ordered Ge$_{0.5}$Sn$_{0.5}$Se$_{2}$ (space group Imma, orthorhombic), cell parameters taken from TiSnSe$_{4}$ by DFT (PBE) -> average DOS within approximately ±0.4 eV of the Fermi level 0.289 states/eV per atom
ThFe$_{2}$ (space group Fd$\bar{3}$m, cubic) by PET-OMat-S (machine-learned potential) -> bulk modulus B$_{0}$ 69 GPa
NaMgBi (space group P4/nmm, tetragonal) by GW (G₀W₀@PBE) -> calculated min. direct gap 0.705 eV
klockmannite CuSe (space group P63/mmc), +1% biaxial strain in the (0001) plane by DFT (PBEsol) -> lattice parameter a 4.000 Å, c lattice constant 17.11 Å, ρ 5.989 g/cm³, average nearest-neighbor distance ⟨d$_{NN}$⟩ 2.366 Å, shortest Cu nearest-neighbour distance 2.309 Å, longest Cu–neighbour distance in the first coordination sphere 2.440 Å [experiment: unstrained CuSe (klockmannite (covellite type), P63/mmc): a = 3.939, c = 17.25 Å; unstrained CuSe (klockmannite, P63/mmc): density = 6.122 g/cm³ (298 K, X-ray density)]
C15 ZrNi$_{2}$, at 1.5 gigapascals by DFT (PBEsol) -> lattice parameter a 6.857 Å, ρ 8.597 g/cm³, average nearest-neighbor distance ⟨d$_{NN}$⟩ 2.564 Å, shortest Zr nearest-neighbour distance 2.843 Å, longest Zr–neighbour distance in the first coordination sphere 2.969 Å, relative change in volume ΔV/V$_{0}$ -0.736 % [experiment: ZrNi2 (MgCu2 type (C15), Fd-3m) at ambient pressure: a = 6.925 Å]
Ti$_{2}$RuNiSi$_{2}$ (space group P2$_{1}$/m, monoclinic) by DFT (PBE) -> formation enthalpy -0.81 eV/atom
MgCdZn4O6 (space group Cm), -2.4% uniaxial strain along [010], other dimensions held by DFT (PBE) -> directional harmonic mean hole mass ⟨1/m$_{h}$*⟩⁻¹ 0.501 m₀, E$_{strained}$ − E$_{unstrained}$ 4.299 meV/atom, uniaxial stress (+ tensile, − compressive) -4.236 GPa
Mg$_{3}$Sn$_{2}$O$_{5}$ (space group I4/mmm, tetragonal) by SevenNet-l3i5 (machine-learned potential) (remark: doubtful: it relaxed to a cell whose proportions differ from the given one's by over 8%) -> lowest ω$_{opt}$(Γ) (< 0 if imaginary) -156.4 cm-1
RuNbO$_{4}$ (space group I$\bar{4}$m2, tetragonal) by MACE-MPA-0 (machine-learned potential) (remark: without LO-TO splitting) -> highest optical phonon frequency at Γ 485 cm-1
ordered Ge$_{0.25}$Si$_{0.75}$O$_{2}$ (space group Pmm2, orthorhombic) by PW91 (remark: doubtful: it includes the strain energy of another functional's geometry) -> total energy with respect to the Immm-ordered phase 2.933 meV/atom
Cu$_{3}$V$_{2}$Sb$_{4}$ (space group P6$_{3}$/mmc, hexagonal), [1$\bar{1}$00] axis strained uniaxially by -1.5% by RPBE -> average DOS within approximately ±0.4 eV of the Fermi level 0.496 states/eV per atom, E$_{strained}$ − E$_{unstrained}$ 1.919 meV/atom, uniaxial stress (+ tensile, − compressive) -2.039 GPa
GeSi$_{2}$ (space group I$\bar{4}$m2, tetragonal), [001] axis strained uniaxially by +1% by GFN1-xTB (tight binding) -> lowest ω$_{opt}$(Γ) (< 0 if imaginary) 82.31 cm-1
ordered ZnS$_{0.5}$Se$_{0.5}$ (space group P3m1, trigonal), (0001) in-plane biaxial strain of +2.25% by DFT (LDA) -> calculated bandgap 1.45 eV
Cs$_{2}$AgYCl$_{6}$ (space group P4/mmm, tetragonal) by PET-MAD-S 1.6 (machine-learned potential) -> lowest ω$_{opt}$(Γ) (< 0 if imaginary) 28.59 cm-1
CdSnO$_{2}$ (space group P4/nmm, tetragonal) by DFT (LDA) -> directional harmonic mean hole mass ⟨1/m$_{h}$*⟩⁻¹ 0.872 m₀
kyawthuite (BiSbO$_{4}$) (space group C2/c, monoclinic), (001) in-plane biaxial strain of +1% by PET-OMat-S (machine-learned potential) -> mean atomic volume 13.9 Å3/atom [experiment: unstrained BiSbO4 (C2/c): volume = 12.86 Å³/atom (293 K, diffraction)]
YTaP2Cl2 (space group R-3m) by DFT (PBE) -> mean atomic volume 22.0 Å3/atom
Fe2PtPd (space group P4/mmm) by MACE-MPA-0 (machine-learned potential) -> G$_{Hill}$ 78.47 GPa, VRH-averaged elastic modulus E 205.6 GPa, single-crystal elastic constant C11 336.0 GPa, single-crystal elastic constant C12 87.83 GPa, single-crystal elastic constant C13 143.3 GPa, single-crystal elastic constant C33 215.8 GPa
YScBN3 (space group P3m1) by DFT (r2SCAN) (remark: without LO-TO splitting) -> highest optical phonon frequency at Γ 727 cm-1
W$_{2}$Nb$_{2}$Se$_{7}$Te (space group Pm, monoclinic) by r2SCAN+D3(BJ) -> formation enthalpy -0.73 eV/atom
Pb2ZrRuO6 (space group R3m) by MACE-MPA-0 (machine-learned potential) -> lowest ω$_{opt}$(Γ) (< 0 if imaginary) -96.14 cm-1
bixbyite Y$_{2}$O$_{3}$ by SevenNet-0 (machine-learned potential) -> formation enthalpy -3.59 eV/atom [experiment: formation enthalpy = -1905 kJ/mol, or -3.949 eV/atom (cubic, thermochemical tables)]
ScBiGa$_{2}$O$_{6}$ (space group R3, rhombohedral) by BLYP -> single-crystal elastic constant C13 43.35 GPa, single-crystal elastic constant C33 145.7 GPa, single-crystal elastic constant C44 38.48 GPa, VRH Poisson's ratio 0.306, longitudinal acoustic velocity (polycrystalline average) 5.021 km s⁻¹, aggregate shear-wave velocity V$_{S}$ 2.652 km s⁻¹
Hf3C2 (space group P63/mmc) by DFT (PBE) (remark: doubtful) -> average DOS within approximately ±0.2 eV of the Fermi level 0.231 states/eV per atom